Task: estimate the MS0 result for trigonal Al2Mn3PdZr2 (space group P3m1) (spin-paired calculation).
Answer: average DOS within approximately ±0.2 eV of the Fermi level 0.791 states/eV per atom

Task: estimate the GGA-PBEsol result for CuGa2Te4 (space group I-42m) (started as Fmm2).
Answer: average DOS within approximately ±0.2 eV of the Fermi level 0.466 states/eV per atom, shear modulus (VRH average) 15.88 GPa, polycrystalline Young's modulus (Hill) 41.72 GPa, C11 52.69 GPa, C12 32.81 GPa and C13 28.96 GPa

Q: What does GGA-PBEsol give for tetragonal CoGa2HgSr (space group P4/mmm)?
A: The average DOS within approximately ±0.2 eV of the Fermi level is 0.594 states/eV per atom.

Task: estimate the r²SCAN result for orthorhombic Hf4Mo (space group Fmmm).
Answer: average DOS within approximately ±0.2 eV of the Fermi level 1.375 states/eV per atom and ΔE (vs. R-3m phase) 116.4 meV atom⁻¹

Task: estimate the r²SCAN result for orthorhombic CoPd3 (space group Cmmm).
Answer: average DOS within approximately ±0.2 eV of the Fermi level 0.965 states/eV per atom, avg. Fermi velocity vF 3.376 10⁵ m/s, spin polarization P close to the Fermi level -64.94 %, largest local magnetic moment (spin contribution) 2.297 Bohr magnetons and element-resolved orbital moment for the most magnetic element 0.118 Bohr magnetons
In the lab, CoPd3 (alloy, Fm-3m) shows an ordered moment of 2 μB (for Co, neutron diffuse scattering).

Task: estimate the GGA-PBEsol result for monoclinic Ag3LaYZn (space group Cm) ((100) biaxial strain, ε = +2%).
Answer: average DOS within approximately ±0.2 eV of the Fermi level 0.725 states/eV per atom, E_strained − E_unstrained 3.978 meV atom⁻¹ and average in-plane stress (tensile positive) 1.534 GPa

Q: What does LDA give for rhombohedral Ru4Sc3V (space group R-3m)?
A: The average DOS within approximately ±0.2 eV of the Fermi level is 0.591 states/eV per atom.

Task: estimate the GGA-PBEsol result for rhombohedral C2GaHf4In (space group R-3m).
Answer: average DOS within approximately ±0.2 eV of the Fermi level 0.262 states/eV per atom

Q: What does GGA-PBEsol give for monoclinic CoRh2Se4 (space group C2/m) ([001], [010] shear strain component = +5.4%)?
A: The average DOS within approximately ±0.2 eV of the Fermi level is 0.697 states/eV per atom, the spin polarization P close to the Fermi level is -16.63 %, the largest local magnetic moment (spin contribution) is 0.546 Bohr magnetons, the E_strained − E_unstrained is 6.912 meV atom⁻¹ and the shear stress σs is 2.382 GPa.

Q: What does HSE give for Ca3PdGa3Ge2 (space group P-62m)?
A: The average DOS within approximately ±0.2 eV of the Fermi level is 0.242 states/eV per atom.

Q: What does GGA-PBEsol give for tetragonal Fe2InNb2 (space group P4/mbm)?
A: The average DOS within approximately ±0.2 eV of the Fermi level is 0.825 states/eV per atom.

Q: What does AM05 give for tetragonal LiNiSc2 (space group P4/mmm) (with the lattice vectors of MgSc2Ni)?
A: The average DOS within approximately ±0.2 eV of the Fermi level is 0.913 states/eV per atom and the avg. Fermi velocity vF is 2.811 10⁵ m/s.

Q: What does PBEsol+SOC give for D03-ordered triiron aluminide (uniaxially strained by +1.5% along [110])?
A: The average DOS within approximately ±0.2 eV of the Fermi level is 0.890 states/eV per atom, the largest local magnetic moment (spin contribution) is 2.316 Bohr magnetons and the magnitude of the largest atomic orbital magnetic moment is 0.062 Bohr magnetons.
In the lab, unstrained Fe3Al (Fm-3m) shows an ordered moment of 1.46 μB (for Fe, Fe II site, average).

Task: estimate the GGA-PBEsol result for cubic CoIr3 (space group Pm-3m).
Answer: average DOS within approximately ±0.2 eV of the Fermi level 1.407 states/eV per atom and avg. Fermi velocity vF 4.040 10⁵ m/s

Task: estimate the r²SCAN result for Hf2Fe3Ni4 (space group C2/m).
Answer: average DOS within approximately ±0.2 eV of the Fermi level 0.865 states/eV per atom, spin polarization P close to the Fermi level -41.03 % and largest local magnetic moment (spin contribution) 2.302 Bohr magnetons

Q: What does GGA-PBEsol give for monoclinic Ge2Ni3Ru3Si2 (space group Cm)?
A: The average DOS within approximately ±0.2 eV of the Fermi level is 0.690 states/eV per atom.